{"formula": "SmZn2Ge2", "sg": "I4/mmm", "xc": "a learned potential, at 300 K with vibrations, on a structure that the potential relaxed and DFT didn't", "volume at 300 K from a machine-learned potential including vibrational effects [Å^3/atom]": 19.17}
{"formula": "Laves phase Mg2Ir3Si", "xc": "a learned potential, at 300 K with vibrations, on a structure that the potential relaxed and DFT didn't", "volume at 300 K from a machine-learned potential including vibrational effects [Å^3/atom]": 15.39}
{"formula": "LuCrC2", "sg": "Pnma", "xc": "a learned potential, at 300 K with vibrations, on a structure that the potential relaxed and DFT didn't", "volume at 300 K from a machine-learned potential including vibrational effects [Å^3/atom]": 11.26}
{"formula": "MoZn9", "sg": "C2/m", "xc": "a learned potential, at 300 K with vibrations, on a structure that the potential relaxed and DFT didn't", "volume at 300 K from a machine-learned potential including vibrational effects [Å^3/atom]": 14.88}
{"formula": "NaTmHg4Tl2", "sg": "Amm2", "xc": "a learned potential, at 300 K with vibrations, on a structure that the potential relaxed and DFT didn't", "volume at 300 K from a machine-learned potential including vibrational effects [Å^3/atom]": 23.78}
{"formula": "LuNiC2", "sg": "Amm2", "xc": "a learned potential, at 300 K with vibrations, on a structure that the potential relaxed and DFT didn't", "volume at 300 K from a machine-learned potential including vibrational effects [Å^3/atom]": 11.50}
{"formula": "LiAuTe", "sg": "F-43m", "xc": "a learned potential, at 300 K with vibrations, on a structure that the potential relaxed and DFT didn't", "volume at 300 K from a machine-learned potential including vibrational effects [Å^3/atom]": 21.95}
{"formula": "MgNb2Ni3P3", "sg": "Pnma", "xc": "a learned potential, at 300 K with vibrations, on a structure that the potential relaxed and DFT didn't", "volume at 300 K from a machine-learned potential including vibrational effects [Å^3/atom]": 13.02}
{"formula": "Pr2MgAu5Cd2", "sg": "R-3m", "xc": "a learned potential, at 300 K with vibrations, on a structure that the potential relaxed and DFT didn't", "volume at 300 K from a machine-learned potential including vibrational effects [Å^3/atom]": 21.51}
{"formula": "AgZnAl", "sg": "Pnma", "xc": "a learned potential, at 300 K with vibrations, on a structure that the potential relaxed and DFT didn't", "volume at 300 K from a machine-learned potential including vibrational effects [Å^3/atom]": 16.05}
{"formula": "SrNi12B6", "sg": "R-3m", "xc": "a learned potential, at 300 K with vibrations, on a structure that the potential relaxed and DFT didn't", "volume at 300 K from a machine-learned potential including vibrational effects [Å^3/atom]": 10.30, "experiment": "volume 10.42 Å³/atom (diffraction)"}
{"formula": "Pd2Sn", "sg": "Pnma", "xc": "a learned potential, at 300 K with vibrations, on a structure that the potential relaxed and DFT didn't", "volume at 300 K from a machine-learned potential including vibrational effects [Å^3/atom]": 16.45}
{"formula": "Zr5Pd3H", "sg": "P6_3/mcm", "xc": "a learned potential, at 300 K with vibrations, on a structure that the potential relaxed and DFT didn't", "volume at 300 K from a machine-learned potential including vibrational effects [Å^3/atom]": 17.57}
{"formula": "LuNiAs", "sg": "P-62m", "xc": "a learned potential, at 300 K with vibrations, on a structure that the potential relaxed and DFT didn't", "volume at 300 K from a machine-learned potential including vibrational effects [Å^3/atom]": 16.64}
{"formula": "layered LiCrO2", "sg": "R-3m", "xc": "a learned potential, at 300 K with vibrations, on a structure that the potential relaxed and DFT didn't", "volume at 300 K from a machine-learned potential including vibrational effects [Å^3/atom]": 8.79, "experiment": "volume 8.76 Å³/atom (diffraction)"}
{"formula": "Pt2AlTaO8", "sg": "Cmm2", "xc": "a learned potential, at 300 K with vibrations, on a structure that the potential relaxed and DFT didn't", "volume at 300 K from a machine-learned potential including vibrational effects [Å^3/atom]": 10.53}
{"formula": "BaLa12Ru4", "sg": "Im-3", "xc": "a learned potential, at 300 K with vibrations, on a structure that the potential relaxed and DFT didn't", "volume at 300 K from a machine-learned potential including vibrational effects [Å^3/atom]": 35.06}
{"formula": "LaPd4Ge12", "sg": "Im-3", "xc": "a learned potential, at 300 K with vibrations, on a structure that the potential relaxed and DFT didn't", "volume at 300 K from a machine-learned potential including vibrational effects [Å^3/atom]": 18.85}
{"formula": "TiCoB3", "sg": "Cmcm", "xc": "a learned potential, at 300 K with vibrations, on a structure that the potential relaxed and DFT didn't", "volume at 300 K from a machine-learned potential including vibrational effects [Å^3/atom]": 8.27}
{"formula": "LuIr2In", "sg": "Fm-3m", "xc": "a learned potential, at 300 K with vibrations, on a structure that the potential relaxed and DFT didn't", "volume at 300 K from a machine-learned potential including vibrational effects [Å^3/atom]": 17.40}
{"formula": "Ca3Pd2Zn4Ga5", "sg": "Immm", "xc": "a learned potential, at 300 K with vibrations, on a structure that the potential relaxed and DFT didn't", "volume at 300 K from a machine-learned potential including vibrational effects [Å^3/atom]": 18.66}
{"formula": "SmLuCuCoO6", "sg": "R3", "xc": "a learned potential, at 300 K with vibrations, on a structure that the potential relaxed and DFT didn't", "volume at 300 K from a machine-learned potential including vibrational effects [Å^3/atom]": 10.67}
{"formula": "La3Te4", "sg": "I-43d", "xc": "a learned potential, at 300 K with vibrations, on a structure that the potential relaxed and DFT didn't", "volume at 300 K from a machine-learned potential including vibrational effects [Å^3/atom]": 31.83, "experiment": "volume 31.88 Å³/atom (diffraction)"}
{"formula": "NbCoB3", "sg": "Cmcm", "xc": "a learned potential, at 300 K with vibrations, on a structure that the potential relaxed and DFT didn't", "volume at 300 K from a machine-learned potential including vibrational effects [Å^3/atom]": 8.73}
{"formula": "PrMgPdZn3", "sg": "R3m", "xc": "a learned potential, at 300 K with vibrations, on a structure that the potential relaxed and DFT didn't", "volume at 300 K from a machine-learned potential including vibrational effects [Å^3/atom]": 18.42}
{"formula": "Sc2W3Si4", "sg": "P2_1/c", "xc": "a learned potential, at 300 K with vibrations, on a structure that the potential relaxed and DFT didn't", "volume at 300 K from a machine-learned potential including vibrational effects [Å^3/atom]": 15.49}
{"formula": "LuY2Tc", "sg": "Pnma", "xc": "a learned potential, at 300 K with vibrations, on a structure that the potential relaxed and DFT didn't", "volume at 300 K from a machine-learned potential including vibrational effects [Å^3/atom]": 26.07}
{"formula": "K3BaBiTe", "sg": "P-6m2", "xc": "a learned potential, at 300 K with vibrations, on a structure that the potential relaxed and DFT didn't", "volume at 300 K from a machine-learned potential including vibrational effects [Å^3/atom]": 38.98}
{"formula": "Ta5Ga3", "sg": "I4/mcm", "xc": "a learned potential, at 300 K with vibrations, on a structure that the potential relaxed and DFT didn't", "volume at 300 K from a machine-learned potential including vibrational effects [Å^3/atom]": 16.72}
{"formula": "MoAl11", "sg": "P-31m", "xc": "a learned potential, at 300 K with vibrations, on a structure that the potential relaxed and DFT didn't", "volume at 300 K from a machine-learned potential including vibrational effects [Å^3/atom]": 16.05}
{"formula": "columbite-type ZnV2O6", "xc": "a learned potential, at 300 K with vibrations, on a structure that the potential relaxed and DFT didn't", "volume at 300 K from a machine-learned potential including vibrational effects [Å^3/atom]": 10.15, "experiment": "ZnV2O6 (C2): volume 11.07 Å³/atom (diffraction)"}